HSE06 run on orthorhombic Fe₅Ir (space group Amm2) (remark: doubtful) finished: max. atomic spin moment ms = 3.039 Bohr magnetons
r2SCAN run on monoclinic La₂NiGaO₆ (space group C2/m), AFM, alternating (010) planes finished: max. atomic spin moment ms = 0.871 Bohr magnetons, ΔE relative to the ferromagnetic (FM) start = 12.42 meV per Ni atom
PBEsol+SOC run on Rb2LiCrH6 (space group P-3m1) finished: max. atomic spin moment ms = 2.852 Bohr magnetons, max. abs. orbital moment on a single atom = 0.017 Bohr magnetons
DD-RSH-CAM run on trigonal SrMnTeO₆ (space group P312) finished: max. atomic spin moment ms = 3.265 Bohr magnetons
B3PW91 run on trigonal CaFeTeO₆ (space group P312), 120° spiral spin structure finished: max. atomic spin moment ms = 1.898 Bohr magnetons
HSE06 run on AlVNb2O8 (space group Cm), spins alternating (010) planes finished: max. atomic spin moment ms = 1.820 Bohr magnetons
PBEsol+U run on α-manganese sulfate, (001) biaxial strain, ε∥ = -3.6%, ε⊥ = 0 finished: max. atomic spin moment ms = 4.676 Bohr magnetons; vs measured: unstrained MnSO4 (orthorhombic, Cmcm): ordered moment = 4.8 μB (for Mn, 4.2 K)
vdW-DF2 run on orthorhombic CsRbMnF₅ (space group Pmmm) finished: max. atomic spin moment ms = 3.597 Bohr magnetons
HSE06 run on rhombohedral NiGaF₆ (space group R3̄), AFM, alternating (101̄0) planes finished: max. atomic spin moment ms = 0.894 Bohr magnetons
r²SCAN+rVV10 run on triclinic Cu₃As₂O₈ (space group P1̄), [100] axis strained uniaxially by -2.25% (remark: not the ground state) finished: max. atomic spin moment ms = 0.721 Bohr magnetons
rev-vdW-DF2 run on CrMn2Cl6 (space group C2/m) finished: max. atomic spin moment ms = 4.431 Bohr magnetons
HSEsol run on trigonal TiCuAgF₈ (space group P3m1) finished: max. atomic spin moment ms = 0.871 Bohr magnetons
r2SCAN run on SrMnO3 (space group R-3c), spins alternating (0001) planes finished: max. atomic spin moment ms = 2.481 Bohr magnetons; vs measured: SrMnO3 (cubic, Pm-3m): ordered moment = 2.6 μB (for Mn, 77 K)
PBEsol run on rhombohedral GdLiS₂ (space group R3̄m) finished: max. atomic spin moment ms = 6.774 Bohr magnetons
PBEsol+U run on AmOBr, sheet finished: max. atomic spin moment ms = 5.354 Bohr magnetons
PBEsol run on monoclinic neptunium disilicide (space group C2/c) (remark: doubtful: the result may have an error that comes from the set-up or the analysis) finished: max. atomic spin moment ms = 3.306 Bohr magnetons
TASK run on beta-MnO2 (space group P42/mnm), +0.75% biaxial strain in the (001) plane finished: max. atomic spin moment ms = 2.956 Bohr magnetons; vs measured: unstrained MnO2 (rutile, P42/mnm): ordered moment = 2.34 μB (for Mn, neutron scattering)
HSE06 run on orthorhombic manganese selenate (space group Cmcm), (001) biaxial strain, ε∥ = -2.25%, ε⊥ = 0 finished: max. atomic spin moment ms = 4.589 Bohr magnetons; vs measured: unstrained MnSeO4 (α, NiSO4 type, Cmcm): ordered moment = 4.76 μB (for Mn, 5 K, neutron diffraction)
LDA+U run on hexagonal rubidium hexafluorouranate(IV) (space group P6̄2m) finished: max. atomic spin moment ms = 1.675 Bohr magnetons
vdW-DF-cx run on CoSnF6 (space group I4/m), spins alternating (101) planes finished: max. atomic spin moment ms = 2.643 Bohr magnetons
WC run on monoclinic FeCSi (space group C2/m), AFM, alternating (010) planes finished: max. atomic spin moment ms = 0.675 Bohr magnetons
r2SCAN run on monoclinic In₂VF₆ (space group C2/m), AFM, alternating (110) planes finished: max. atomic spin moment ms = 1.091 Bohr magnetons
PBEsol run on tetragonal VSn₄ (space group I4̄2m), uniaxial [100] strain of +2%, laterally clamped (remark: doubtful) finished: max. atomic spin moment ms = 1.329 Bohr magnetons
HSE06 run on hexagonal Fe₄GaAlN₂ (space group P6̄m2) finished: max. atomic spin moment ms = 0.359 Bohr magnetons
HSE06 run on monoclinic Cs₄RhO₄ (space group C2/m) finished: max. atomic spin moment ms = 1.704 Bohr magnetons
r2SCAN run on tetragonal MnPd₇ (space group I4/mmm) finished: max. atomic spin moment ms = 4.185 Bohr magnetons
mTASK run on zircon-type gadolinium vanadate finished: max. atomic spin moment ms = 6.776 Bohr magnetons
r²SCAN+rVV10 run on Cs3MnCl5 (space group I4/mcm) finished: max. atomic spin moment ms = 4.373 Bohr magnetons
PBEsol run on tetragonal Gd₂CrO₆ (space group I4̄2m), with the lattice vectors of Gd₂MoO₆ finished: max. atomic spin moment ms = 6.785 Bohr magnetons
r2SCAN run on K2NaUI6 (space group Fm-3m) finished: max. atomic spin moment ms = 2.889 Bohr magnetons
PBEsol+SOC run on tetragonal Li₂YbGdF₈ (space group I4̄) (remark: 4f moments left out) finished: max. atomic spin moment ms = 6.758 Bohr magnetons, max. abs. orbital moment on a single atom = 0.013 Bohr magnetons
HSE06 run on tetragonal Mg₇MnO₈ (space group P4/mmm), [110] axis strained uniaxially by +0.5% finished: max. atomic spin moment ms = 4.548 Bohr magnetons, optical transition energy (median) = 14.49 eV